| formula | symmetry | system | method | remark | highest phonon wavenumber at q = 0 (without LO–TO splitting) [1/cm] | experiment |
|---|---|---|---|---|---|---|
| PtCuSb2 | P-3m1, No. 164 | - | PET-OMAD-S (machine-learned potential) | without LO-TO splitting | 211 | - |
| MgAgZn2Se4 | I-42m, No. 121 | - | DFT-HSE06 | without LO-TO splitting | 277 | - |
| SrZrO3 | R3c, No. 161 | - | DFT-PBEsol | without LO-TO splitting | 791 | - |
| Ba2MnZn2Sb2O2 | I4/mmm, No. 139 | - | DFT-r2SCAN | without LO-TO splitting | 345 | - |
| MnAl3 | Pm-3m, No. 221 | 12 GPa | MACE-MPA-0 (machine-learned potential) | without LO-TO splitting | 385 | - |
| Sr2SnO3Se | Ama2, No. 40 | - | DFT-PBEsol | without LO-TO splitting | 633 | - |
| Y2ZnIn | P4/mmm | +1.2% uniaxial strain along [001] | DFT-r2SCAN | without LO-TO splitting | 152 | - |
| BaZnAsI | R-3m, No. 166 | - | PBEsol+D3(BJ) | without LO-TO splitting | 212 | - |
| CaLaZnSbO6 | Cm, No. 8 | - | SevenNet-0+D3(BJ) (machine-learned potential) | without LO-TO splitting | 683 | - |
| CdAs2 | I4122, No. 98 | (110)-plane biaxial strain: -3% | optPBE-vdW | without LO-TO splitting | 243 | - |
| SrPtAl2 | R-3m, No. 166 | - | DFT-PBEsol | without LO-TO splitting | 354 | - |
| ScInAl2N4 | P-4m2, No. 115 | (100)-plane biaxial strain: +2.4% | DFT-PBEsol | without LO-TO splitting | 715 | - |
| zinc-blende CdS | - | (110)-plane biaxial strain: -1% | DFT-PBEsol | without LO-TO splitting | 240 | CdS (F-43m): highest zone-centre phonon 246 cm⁻¹ (film, 4.1 nm, 100 K, in situ resonant Raman) |
| KYSSe | R3m | - | PET-OMat-S (machine-learned potential) | without LO-TO splitting | 250 | - |
| Ag2Ga2GeO6 | C2/m, No. 12 | - | HISS | without LO-TO splitting | 712 | - |
| Ba2IrZnN | P4/mmm, No. 123 | - | DFT-HSE06 | without LO-TO splitting | 794 | - |
| MgAl2SnO6 | R3, No. 146 | (0001)-plane biaxial strain: +1% | DFT-PBEsol | without LO-TO splitting | 674 | - |
| HfTeSe | C2/m | - | r2SCAN+D3(BJ) | without LO-TO splitting | 206 | - |
| LiZn2ScO4 | I-42m, No. 121 | - | r2SCAN+D3(BJ) | without LO-TO splitting | 625 | - |
| MgLi5 | P-62m, No. 189 | - | DFT-HSE06 | without LO-TO splitting | 315 | - |
| CaYPt2 | P4/mmm, No. 123 | uniaxial strain ∥ [001]: +1.5%, transverse dimensions constant | DFT-HSE06 | without LO-TO splitting | 220 | - |
| Ru2CoAl3 | Cmmm, No. 65 | - | DFT-HSE06 | without LO-TO splitting | 400 | - |
| AgCdInSe3 | Cm | - | DFT-r2SCAN | without LO-TO splitting | 221 | - |
| BeO2 | Pa-3, No. 205 | (001)-plane biaxial strain: +2% | r2SCAN+D3(BJ)-ATM | without LO-TO splitting | 957 | - |